[optB88-vdW] trigonal GeBi2Sb2Te7 in P-3m1, #164: computed widest gap near the Fermi level = 0.274 eV, computed gap between filled and empty levels = 0.274 eV
[DFT-HSE06] monoclinic KIBr6 in C2/m, #12, point defect Ba_K, 1 out of 4 (remark: doubtful: the run may have ended in a false, metastable or unconverged electronic or spin state): computed widest gap near the Fermi level = 1.833 eV, computed gap between filled and empty levels = 0.000 eV
[r2SCAN+D3(BJ)] trigonal Ti3S4Se2 in P3m1, #156, neutral point defect V_S (site 4 of 4), 36-atom host supercell: mean outward shift of the defect site's first shell of neighbours = 0.213 Å, largest shift of a host atom = 0.217 Å
[r2SCAN+rVV10] triclinic TaW(100) in P-1, #2, 10.5-Å-thick slab: work function = 4.03 eV
[HSEsol] tetragonal ZnSe(110) in P42/mnm, #136, 12.1-Å-thick slab (remark: doubtful: the cell's symmetry or starting geometry may have kept it from a lower structure): ionization potential = 5.14 eV [lab value: ZnSe (F-43m): ionisation energy 6.82 eV ((110) face)]
[r2SCAN+rVV10] hexagonal WMo2VTe8 in P-6m2, #187, point defect Cr_W, 1 out of 4: lattice constant a = 3.563 Å, lattice constant c = 28.18 Å, mean distance from the doped site to its 6 nearest neighbours = 2.692 Å, change in volume per atom = 0.160 %
[v2-sregTM] tetragonal AgAl7 in P4/mmm, #123, neutral point defect V_Al (site 4 of 4), 32-atom host supercell: density of states within about 0.4 eV of the Fermi level = 0.385 states/eV per atom
[DFT-r2SCAN] tetragonal Y2Pt3AlSi4 in P-4m2, #115, neutral point defect N_i, 30-atom host supercell: largest shift of a host atom = 0.278 Å
[DFT-HSE06] orthorhombic Ba4Ru3O10 in Cmce, #64: density of states within about 0.4 eV of the Fermi level = 0.031 states/eV per atom, spin polarisation near the Fermi level = -98.33 %, largest spin moment on one atom = 1.239 μB [lab value: ordered moment 1 μB (for Ru, neutron powder diffraction)]
[DFT-HSE06] triclinic Pb4Sn2Mg2Te7S in P1, #1: volume = 31.3 Å³ per atom
[DFT-PBEsol] Ca3Mg2Zn2, (100)-cut slab, ~11 Å thick, indexed on the ordered crystal's axes: work function = 3.22 eV
[WC] orthorhombic NaCuCd4In2S8 in Amm2, #38: mean electron effective mass = 0.09 electron masses
[DFT-HSE06] tetragonal FePt8 in I4/mmm, #139: density of states within about 0.2 eV of the Fermi level = 0.442 states/eV per atom, spin polarisation near the Fermi level = -11.08 %, largest spin moment on one atom = 3.805 μB
[DFT (LDA)] monoclinic Ag5InSn in C2/c, #15, point defect Al_In, 1 out of 4: density of states within about 0.4 eV of the Fermi level = 0.261 states/eV per atom
[DFT-PBEsol] monoclinic Sr5Sn2(001) in C2/c, #15, 8.4-Å-thick slab: density of states within about 0.2 eV of the Fermi level = 0.708 states/eV per atom
[HISS+SOC] monoclinic Pb4Cd2S3Se3 in C2/m, #12 (remark: doubtful): mean electron effective mass = 0.21 electron masses